Computed values

r²SCAN predicts that ordered Cd0.875Zn0.125Se (P3m1, #156) ([11-20]–[0001] shear strain: +2.4%) has a mean electron mass of 0.10 m_e.
LDA (VWN) gives zinc-blende CdTe (F-43m) a mean electron mass of 0.03 m_e. Experiment gives it an electron mass of 0.096 m_e.
PBEsol gives a sheet of CuInP2Se6 a mean electron mass of 0.16 m_e.
PBE gives Hf3Zr3N4O6 (Cm) (+3% uniaxial strain along [010], other dimensions held) (remark: doubtful) a mean electron mass of 1.02 m_e.
PBE predicts that MoHfO5 (Pmn21, #31) (-1.2% [010] uniaxial strain) has a mean electron mass of 1.05 m_e.
PBE predicts that Rb4P3Br3 (Cm, #8) (remark: doubtful) has a mean electron mass of 1.39 m_e.
PBEsol gives ZnBeSeTe (P3m1, #156) a mean electron mass of 0.21 m_e.
PBEsol+D3(BJ) gives Zn2CdMgS4 (Pm, #6) ((001) biaxial strain, ε = +3%) a mean electron mass of 0.16 m_e.
GFN1-xTB (tight binding) gives a freestanding sheet of molybdenum disulphide a mean electron mass of 0.53 m_e.
PBEsol gives SrPbTi2O6 (Pmm2) (-2.25% biaxial strain in the (010) plane, other dimensions held) (remark: doubtful) a mean electron mass of 0.61 m_e.
r²SCAN gives Sn2CdZnO6 (R3, #146) a mean electron mass of 0.21 m_e.
PBEsol gives lithium indium selenide (P-4m2, #115) a mean electron mass of 0.15 m_e.